compound, symmetry, system, observed, method, volume [Å³/atom]
tetragonal ordered Mg0.5Zn0.5Te, P-4m2, (001) plane strained biaxially by +3%, -, GGA-PBE, 32.6
rutile SnO2, P42/mnm, -, volume = 11.91 Å³/atom (diffraction), GGA-PBEsol, 12.2
orthorhombic AsBrV, Cmmm, at p = 3 GPa, -, MACE-MPA-0 (machine-learned potential), 21.8
HfP2S6, Fdd2, +0.5% biaxial strain in the (001) plane, -, GGA-PBEsol, 27.3
rhombohedral antimony sulfide (Sb2S3), R-3m, (0001) plane strained biaxially by -1%, unstrained Sb2S3 (Pnma): volume = 24.37 Å³/atom (diffraction), PBE+D3(BJ), 23.4
rhombohedral Li2O6TaV, R3, -, -, SevenNet-0 (machine-learned potential), 10.3
alpha-magnesium bismuthide, -, -, -, GGA-PBE, 29.1
rhombohedral GeSi12Sn, R3m, (0001) plane strained biaxially by -1.5%, -, PET-MAD-S 1.6 (machine-learned potential), 20.8
orthorhombic Al3Cu2Pt, Fmm2, at p = 4.5 GPa, -, EAM (force field), 14.1
orthorhombic O2PbSr, Pma2, -, -, GGA-PBEsol, 17.4
trigonal Pb6S5Se, P-3m1, -, -, GGA-PBE, 27.6
monoclinic TaTe4Zr, P2/m, -, -, rVV10, 29.6
orthorhombic CsPt3RbS4, Cmcm, -, -, r²SCAN, 26.5
AuZnP3, C2/m, -1.5% uniaxial strain along [100], -, SevenNet-0 (machine-learned potential), 18.9
orthorhombic Bi2O13Pb4Sn2, Imm2, -, -, MACE-MPA-0 (machine-learned potential), 15.8
Ba3Ag2, R-3, -, -, GGA-PBEsol, 38.9